DFT results

Calculations on LiLaBr$_{4}$ in #88 with r2SCAN+rVV10 yield a cell volume per atom of 28.9 Å^3/atom.
With r2SCAN+rVV10, we obtain for Sn$_{2}$TeCl$_{2}$ in #166 a cell volume per atom of 30.3 Å^3/atom.
Calculations on KNaAs2H4 in I4/mcm with r2SCAN+rVV10 yield a cell volume per atom of 18.1 Å^3/atom.
Calculations on MgIn3 in I4/mmm with r²SCAN yield a cell volume per atom of 24.3 Å^3/atom.
With r2SCAN+rVV10, we obtain for Fr$_{4}$CdP$_{2}$ in #58 a cell volume per atom of 45.9 Å^3/atom.
With PBE, we obtain for Sc$_{2}$Bi in #139 a cell volume per atom of 24.9 Å^3/atom.
Calculations on CsScF4 in P4/mmm with r²SCAN yield a cell volume per atom of 18.6 Å^3/atom.
Calculations on Zr$_{3}$Nb$_{4}$Zn in #123 with r²SCAN yield a cell volume per atom of 19.4 Å^3/atom.
With PBE, we obtain for LiIr$_{2}$Be in #225 a cell volume per atom of 11.4 Å^3/atom.
Calculations on TiWSi in #107 with r²SCAN yield a cell volume per atom of 14.9 Å^3/atom.
Calculations on LuYTe$_{6}$ in #38 with r2SCAN+rVV10 yield a cell volume per atom of 29.5 Å^3/atom.
Calculations on KZrO$_{2}$ in #166 with r²SCAN yield a cell volume per atom of 14.1 Å^3/atom.
Calculations on anti-rutile Ti$_{2}$N with r²SCAN yield a cell volume per atom of 12.3 Å^3/atom. As measured, it has a volume of 12.37 Å³/atom (diffraction).
With r²SCAN, we obtain for Hf$_{2}$CuAl$_{5}$ in #123 a cell volume per atom of 16.2 Å^3/atom.
Calculations on SrAu$_{2}$ in #74 with r²SCAN yield a cell volume per atom of 24.7 Å^3/atom. Experiment gives it a volume of 24.15 Å³/atom (diffraction).
With r2SCAN+rVV10, we obtain for NaAuBr4 in I4/mcm a cell volume per atom of 28.5 Å^3/atom.